Calculated properties

Zn<sub>3</sub>S<sub>2</sub>F<sub>2</sub> in P4<sub>2</sub>/nmc by HSE -> calculated energy band gap 3.45 eV
Cu<sub>4</sub>NiLa in Cmmm by r²SCAN -> calculated energy band gap 0.00 eV
ordered CsI<sub>0.5</sub>Br<sub>0.5</sub> in Pmma by r²SCAN+rVV10 -> calculated energy band gap 4.51 eV
Au<sub>3</sub>Ca<sub>2</sub>Ba in Cmcm by GGA-PBE -> calculated energy band gap 0.00 eV
Ni<sub>3</sub>LaCa in Aem2 by r²SCAN -> calculated energy band gap 0.00 eV
PON in P222<sub>1</sub> by r²SCAN -> calculated energy band gap 5.94 eV
Sc<sub>2</sub>AuAgO<sub>4</sub> in R-3m by HSE -> calculated energy band gap 2.66 eV
PtDyAs in P6<sub>3</sub>/mmc by r²SCAN (remark: 4f levels left out) -> calculated energy band gap 0.00 eV
cristobalite-type BPO<sub>4</sub> in I-4 by GW (G0W0@r²SCAN) -> calculated energy band gap 11.26 eV
Pd2Si in P-62m by r²SCAN -> calculated energy band gap 0.00 eV [expt.: band gap 0 eV (a metal, no gap)]
PrRbS<sub>2</sub> in R-3m by HSE (remark: 4f levels left out) -> calculated energy band gap 3.06 eV
orthorhombic InAgS<sub>2</sub> by DD-RSH-CAM with spin-orbit coupling -> calculated energy band gap 2.10 eV [expt.: band gap 2.01 eV (10 K, photoluminescence)]
chalcopyrite SnZnP<sub>2</sub> in I-42d by r²SCAN+rVV10 -> calculated energy band gap 1.27 eV [expt.: band gap 1.45 eV (chalcopyrite)]
Al<sub>3</sub>ScC<sub>3</sub> in P6<sub>3</sub>/mmc, start: r²SCAN by GW (G0W0@r²SCAN) -> calculated energy band gap 0.98 eV
Ir<sub>3</sub>PrB<sub>2</sub> in P6/mmm by r²SCAN (remark: 4f levels left out) -> calculated energy band gap 0.00 eV
PbI<sub>2</sub> in P6<sub>3</sub>/mmc by HSE -> calculated energy band gap 2.64 eV [expt.: PbI2 (P-3m1): band gap 2.4 eV]
BiYPbO<sub>6</sub> in P312 by r²SCAN -> calculated energy band gap 1.85 eV
AcTe in Pm-3m by GGA-PBE -> calculated energy band gap 0.00 eV
defect chalcopyrite ZnGa2Se4 in I-4 by r²SCAN+rVV10 -> calculated energy band gap 2.02 eV [expt.: band gap 2.2 eV (defect chalcopyrite, 298 K, approximate)]
wurtzite GaP in P63mc by HSE -> calculated energy band gap 2.17 eV [expt.: GaP (P63mc): band gap 2.19 eV (nanostructure, film, 10 K, photoluminescence excitation)]
VAlO<sub>4</sub> in C2/m by r²SCAN+rVV10 -> calculated energy band gap 2.70 eV
CaHF<sub>13</sub>As<sub>2</sub> in P2<sub>1</sub>/c by HSE -> calculated energy band gap 8.05 eV
Al<sub>5</sub>Y<sub>2</sub>C<sub>5</sub> in P-6m2 by r²SCAN -> calculated energy band gap 0.00 eV
Be<sub>7</sub>Te<sub>5</sub>Se<sub>2</sub> in C2 by HSE -> calculated energy band gap 2.77 eV